orthorhombic BaPdS2 [#63] | DFT (r2SCAN) | volume 25.9 Å³/atom
rhombohedral ThHf2Co9 [#166] | DFT (r2SCAN) | volume 13.8 Å³/atom
monoclinic Cs3TiTe3 [#12] | r²SCAN+rVV10 | volume 44.6 Å³/atom
orthorhombic HgGaSbTe [#25] | r²SCAN+rVV10 | volume 31.7 Å³/atom
tetragonal Sr5Au2O8 [#139] | DFT (r2SCAN) | volume 15.0 Å³/atom; vs expt.: Sr5Au2O8 (F222): volume = 14.97 Å³/atom (diffraction)
Ag2BeSiTe4 [I-4] | r²SCAN+rVV10 | volume 27.6 Å³/atom
Sc3Co2Si3 [Cmcm] | DFT (r2SCAN) | volume 15.6 Å³/atom
monoclinic Ta2NbTe6 [#8] | r²SCAN+D4 | volume 27.0 Å³/atom
monoclinic Cu2Ta4O11 [#15] | hybrid DFT (HSE06) | volume 12.2 Å³/atom
α-sodium trioxovanadate(V) | hybrid DFT (HSE06) | volume 14.3 Å³/atom; vs expt.: NaVO3 (Cc): volume = 13.74 Å³/atom (diffraction)
Hf4ZnN2 [Cmcm] | DFT (r2SCAN) | volume 14.9 Å³/atom
triclinic lithium ditungstate [#2] | hybrid DFT (HSE06) | volume 12.4 Å³/atom; vs expt.: volume = 12.26 Å³/atom (diffraction)